First-principles data

## L12 Ni₃In, FM spin arrangement
DFT (r2SCAN) results
unit-cell parameter a: 3.702 angstrom
theoretical density: 9.519 g cm⁻³
mean NN distance: 2.618 angstrom
experiment: Ni3In (Pm-3m): a = 3.75 Å (powder)

## PdTi₂Te₄ (#12)
DFT-PBEsol results
unit-cell parameter a: 14.12 angstrom
unit-cell edge length b: 3.774 angstrom
unit cell dimension c: 6.777 angstrom
theoretical density: 7.348 g cm⁻³
mean NN distance: 2.725 angstrom
lattice angle β of the conventional cell: 116.9 deg